Computed values

InYN2 (space group I-42d, no. 122)
functional: r2SCAN meta-GGA
electron effective mass: 0.38 m_e

ZrSe2 (zirconium diselenide) (space group Pbca, no. 61)
functional: GW (G₀W₀@r2SCAN)
computed band gap: 1.3 eV
experimental value: ZrSe2 (P-3m1): band gap = 1.18 eV

MoFeLaC2 (space group I-4m2, no. 119)
functional: r2SCAN meta-GGA
volume: 14 Å³/atom

RhIn (space group R-3m)
functional: MS1
computed band gap: 0.0 eV

InAlCd4Sr2Si2 (space group C2, no. 5), under 0.5 GPa pressure
functional: PET-OMAD-S (machine-learned potential)
volume: 23 Å³/atom

MoGdN3 (space group Cmcm, no. 63)
functional: rev-vdW-DF2+U
largest spin moment on one atom: 6.845 μB

Al2Ge (space group P-3m1)
functional: r2SCAN+rVV10
volume: 19 Å³/atom

ZrS3 (zirconium trisulfide) (space group P21/m, no. 11), uniaxial strain ∥ [010]: -1.5%
functional: GFN1-xTB (tight binding)
remark: doubtful: it relaxed to a cell whose proportions differ from the given one's by over 8%
energy relative to the unstrained cell: 1.194 meV/atom
uniaxial stress, positive in tension: -1.342 GPa

PbCu2GeCl6 (space group R-3, no. 148)
functional: HSE06 hybrid DFT
formation energy: -0.8 eV/atom

MgSr4AsP7 (space group Cm, no. 8)
functional: DSH
computed band gap: 1.8 eV

InLiGeF6 (space group P312, no. 149)
functional: r2SCAN+SOC
computed smallest direct gap: 4.239 eV

Zn2GaSbSO5 (space group P1, no. 1)
functional: HSE06 hybrid DFT
computed band gap: 1.8 eV

K2Ti2F4BrCl3 (space group I4mm)
functional: r2SCAN meta-GGA
density: 2.802 g/cm³
mean distance to the nearest neighbour: 2.340 Å
lattice constant a: 5.543 Å
lattice constant c: 16.83 Å
mean distance from Cl to its nearest neighbour: 2.441 Å
mean distance from Br to its nearest neighbour: 2.583 Å

Ga2Al2SbAs3 (space group Pmm2, no. 25), (001) plane strained biaxially by +0.75%
functional: r2SCAN meta-GGA
computed smallest direct gap: 0.985 eV

anatase titanium dioxide (space group I41/amd, no. 141), uniaxial strain ∥ [110]: +1%
functional: DD-RSH-CAM
computed band gap: 4.4 eV
experimental value: unstrained TiO2 (anatase, I41/amd): band gap = 3.2 eV

CuAuHgSiSe4 (space group I-4)
functional: DFT-LDA
remark: doubtful: the cell and its end members may not have kept one structure
energy of mixing from Cu2HgSiSe4 and Au2HgSiSe4 in the I-42m structure: -1.779 meV/atom

InPd2Zn (space group Fm-3m, no. 225)
functional: r2SCAN meta-GGA
volume: 16 Å³/atom

Ga4P2AsSb (space group P-42m)
functional: HSE06 hybrid DFT
computed band gap: 1.0 eV

AuNiPd4 (space group P4/mmm, no. 123)
functional: EAM (force field)
bulk modulus: 174 GPa

damiaoite (In2Pt), (111) plane strained biaxially by +1.2%
functional: BLYP
density of states within about 0.2 eV of the Fermi level: 0.487 states/eV per atom
mean Fermi velocity: 8.793 10⁵ m/s
energy relative to the unstrained cell: 1.876 meV/atom
mean in-plane stress, positive in tension: 0.994 GPa

B20 nickel monosilicide (space group P213, no. 198), uniaxial strain ∥ [111]: -2.4%
functional: DFT (PBEsol)
computed band gap: 0.0 eV
experimental value: unstrained NiSi (Pnma): band gap = 0 eV (metallic, no gap)

Pd3TaTi2Ge3 (space group Amm2, no. 38)
functional: LDA (VWN)
density of states within about 0.2 eV of the Fermi level: 0.525 states/eV per atom

InV4C2Sb (space group P-6m2, no. 187)
functional: DFT (PBEsol)
resistivity at 300 K: 54 μΩ cm

GaAl2As3 (space group I-4m2), at 1 GPa
functional: r2SCAN meta-GGA
change in volume: -1.281 %

SnMnNa2Se4 (space group I-4, no. 82)
functional: r2SCAN meta-GGA
elastic Debye temperature: 146.1 K

K2TiO3 (space group Imm2)
functional: DFT (PBEsol)
volume: 15 Å³/atom

BiAcNa2Se4 (space group P2/m, no. 10)
functional: r2SCAN meta-GGA
volume: 29 Å³/atom

Ta6CN2 (space group P-31m)
functional: SevenNet-0 (machine-learned potential)
remark: without LO-TO splitting
highest zone-center phonon: 543 cm-1

Ag2Si (space group R-3m, no. 166)
functional: HSE06 hybrid DFT
computed band gap: 0.0 eV

W2MoN3 (space group R32, no. 155)
functional: PBEsol+DMFT
largest lasting moment of a d shell in the paramagnet: 0.110 μB
largest instantaneous moment of a d shell: 1.700 μB
mass enhancement of the quasiparticles: 1.051

Ni3ZnY2 (space group R-3m, no. 166)
functional: HSE06 hybrid DFT
volume: 16 Å³/atom

GaIn4As3Bi2 (space group R3m, no. 160)
functional: PET-MAD-S 1.6 (machine-learned potential)
shear modulus (Hill average): 23.25 GPa
Young's modulus (Hill average): 59.96 GPa
elastic constant C11: 81.41 GPa
elastic constant C12: 31.99 GPa
elastic constant C13: 27.15 GPa
elastic constant C33: 91.79 GPa